Calculated properties

According to MACE-MPA-0 (machine-learned potential), UNi₂P₂ (uranium nickel phosphide) (P4/nmm) has a volume of 14 Å³ per atom.

At the DFT-r2SCAN level, VSn₂ intermetallic (I4/mcm) shows a volume of 20 Å³ per atom. When VSn2 (Fddd) is measured, the volume is 20.24 Å³/atom (diffraction).

At the EAM (force field) level, Co8Pt (I4/mmm) shows a volume of 11 Å³ per atom.

At the DFT-r2SCAN level, LaNa2BiS4 (P-1) (-2% uniaxial strain along [001]) shows a volume of 24 Å³ per atom.

At the vdW-DF2 level, Ag₂LaSbO₂Se₂ (P4mm) shows a volume of 22 Å³ per atom.

At the PET-MAD-S 1.6 (machine-learned potential) level, ScPd6Sn2 (P-62m) shows a volume of 17 Å³ per atom.

At the DFT-r2SCAN level, RhCu₇ intermetallic (P6̄m2) shows a volume of 13 Å³ per atom.

At the DFT (LDA) level, AgIrS2 (P-3m1) (remark: doubtful: it relaxed to a cell whose proportions differ from the given one's by over 8%) shows a volume of 16 Å³ per atom.